| crystal | space group | case | theory | remark | result | experimental value |
|---|---|---|---|---|---|---|
| rhombohedral Ag7Zr6F31 | R-3, #148 | - | DD-r2SCANH | - | calculated minimum direct energy gap 6.795 eV | - |
| tetragonal Pt4Ag3Sn | I4/mmm, #139 | biaxially strained by +2.4% in the (110) plane | AM05 | doubtful: the k-mesh, or the interpolation on it, may be too coarse | electronic density of states near the Fermi level (within about 0.2 eV) 0.380 states/eV per atom | - |
| CrV2MoO6 | R3 | -2.4% biaxial strain in the (0001) plane, other dimensions held | r²SCAN | doubtful | net magnetic moment μ 0.10 Bohr magnetons per atom | - |
| Na2HgF6 | Fm-3m | - | PET-MAD-S 1.6 (machine-learned potential) | without LO-TO splitting | highest-frequency Γ mode without LO–TO splitting 502 cm^-1 | - |
| monoclinic Cu4ZrSnTe6 | Cm, #8 | - | TASK | doubtful: so small a gap may close between the k-points | calculated bandgap energy 0.08 eV | - |
| rhombohedral ScIn3S6 | R-3, #148 | - | GGA-PBEsol | - | E_form -0.91 eV per atom | - |
| monoclinic RuWO5 | C2/c, #15 | - | GGA-PBEsol | - | volume 12.2 Å³/atom | - |
| orthorhombic ordered Sc0.2In0.6Al0.2N | Imm2, #44 | - | LDA | - | directional harmonic mean hole mass ⟨1/mh*⟩⁻¹ 0.699 m_0 | - |
| ZnB2GeN4 | I-42m | - | PET-OMat-S (machine-learned potential) | - | volume 8.5 Å³/atom | - |
| rhombohedral AgBiTe2 (silver bismuth telluride) | R-3m, #166 | starting from the R-3m structure | r2SCAN+rVV10 | - | E_form -0.19 eV per atom | - |
| tetragonal Na4TeO5 | I4, #79 | constrained to the Ag4TeO5 lattice | HISS | - | calculated minimum direct energy gap 4.512 eV | - |
| trigonal YLuN2 | P-3m1, #164 | biaxially strained by -1.2% in the (0001) plane | r²SCAN | - | elastic strain energy 5.791 meV per atom; avg. in-plane stress (+ = tension) -5.101 GPa | - |
| orthorhombic Hf2TiMo9 | Immm, #71 | - | r²SCAN | - | calculated bandgap energy 0.00 eV | - |
| Mg2La2Sb2P | I4/mmm | - | LDA | - | E_form -0.89 eV per atom | - |
| orthorhombic TaSi2 (tantalum disilicide) | Cmcm, #63 | - | r²SCAN | - | volume 14.9 Å³/atom | TaSi2 (P6422): volume 14.47 Å³/atom (diffraction) |
| tetragonal NbMoCu2Al4 | P-4m2, #115 | - | r²SCAN | - | volume 14.6 Å³/atom | - |
| B2 CuZr | - | - | WC | - | electronic density of states near the Fermi level (within about 0.2 eV) 1.346 states/eV per atom; avg. Fermi velocity vF 3.078 10⁵ m/s | - |
| triclinic C28H24N2O4Se4 | P-1, #2 | - | HSE06+D3 | - | calculated minimum direct energy gap 1.853 eV | - |
| B2AsN | P-4m2 | - | r²SCAN | - | directional harmonic mean hole mass ⟨1/mh*⟩⁻¹ 0.296 m_0; Voigt–Reuss–Hill shear modulus 170.0 GPa; Young's modulus (Voigt–Reuss–Hill average) 404.0 GPa; C11 468.5 GPa; C12 65.79 GPa | - |
| cubic Sc4GeTe3 | Pm-3m, #221 | - | GAM | - | volume 25.0 Å³/atom | - |
| rhombohedral In2Al5P5Sb2 | R3m, #160 | -1.5% [11-20] uniaxial strain | HSE | - | mean transverse strain ε_trans 0.370 % | - |
| cubic UPdPt4 | F-43m, #216 | - | vdW-DF-cx | - | electronic density of states near the Fermi level (within about 0.2 eV) 0.994 states/eV per atom | - |
| rhombohedral SnWS4 | R3m, #160 | - | r2SCAN+rVV10 | - | Voigt–Reuss–Hill shear modulus 28.49 GPa; Young's modulus (Voigt–Reuss–Hill average) 71.13 GPa; Poisson's ratio νH in the Hill approximation 0.248 | - |
| cubic MgNbCu4 | F-43m, #216 | - | PET-OMAD-S (machine-learned potential) | - | isotropic aggregate VP 5.164 km/s; transverse sound velocity vt of the polycrystalline aggregate 2.731 km/s; Debye temperature from elastic constants 382.4 K | - |
| hexagonal MoReTe4 | P-6m2, #187 | - | rev-vdW-DF2 | - | E_form -0.01 eV per atom | - |
| Cu3AsS3Se | Amm2 | - | r²SCAN | - | volume 18.9 Å³/atom | - |
| trigonal LaTaSbO6 | P312, #149 | - | r²SCAN | - | electronic density of states near the Fermi level (within about 0.2 eV) 0.456 states/eV per atom | - |
| CN2OSe2 | P212121 | at 2 GPa | LDA | - | calculated bandgap energy 0.80 eV | - |
| tetragonal ordered Cd0.5Zn0.5S | P4/mmm, #123 | - | PET-OMAD-S (machine-learned potential) | - | bulk modulus K 84 GPa | - |
| hexagonal Fe4PtNi | P6/mmm, #191 | biaxially strained by -1% in the (0001) plane | GGA-PBEsol | - | net magnetic moment μ 1.31 Bohr magnetons per atom | - |
| tetragonal MnAl2B2 | P4/mbm, #127 | - | HSE | doubtful | C44 64.42 GPa; Poisson's ratio νH in the Hill approximation 0.226; isotropic aggregate VP 8.361 km/s; transverse sound velocity vt of the polycrystalline aggregate 4.973 km/s; Debye temperature from elastic constants 752.3 K | - |
| tetragonal Ta5Hf4Ni | P4/mmm, #123 | - | HISS | - | calculated bandgap energy 0.00 eV | - |